Simulation summary

crystal & space group & experiment & method & volume per atom [Å³/atom] \\
\hline
K$_{2}$NaTi$_{3}$Se$_{8}$ & No. 166 & - & DFT (r2SCAN) & 27.5 \\
titanium(II) oxide (TiO) & No. 221 & TiO (Fm-3m): volume 9.11 Å³/atom (diffraction) & r²SCAN+U & 11.4 \\
LiCl·H$_{2}$O & No. 63 & volume 11.10 Å³/atom (diffraction) & r²SCAN+D3 & 10.8 \\
NiPtF6 & P-31c & NiPtF6 (R-3): volume 12.00 Å³/atom (diffraction) & DFT-PBE & 12.3 \\
MgAs$_{2}$O$_{4}$ & No. 4 & - & DFT-PBE & 16.4 \\
AuSnF$_{8}$ & No. 9 & - & DFT (r2SCAN) & 14.0 \\
CeNi$_{2}$Sb$_{2}$ & No. 139 & - & DFT (r2SCAN) & 20.2 \\
Lu$_{2}$MgSe$_{4}$ & No. 12 & - & r²SCAN+rVV10 & 24.8 \\
K$_{3}$Co$_{4}$O$_{8}$ & No. 99 & - & r²SCAN+U & 15.1 \\
chalcopyrite ZnSiSb$_{2}$ & - & - & r²SCAN+rVV10 & 27.1 \\
ferrous telluride (FeTe) & No. 131 & FeTe (P63/mmc): volume 17.67 Å³/atom (diffraction) & DFT (r2SCAN) & 29.1 \\
PaBeSi & No. 194 & - & DFT (r2SCAN) & 17.2 \\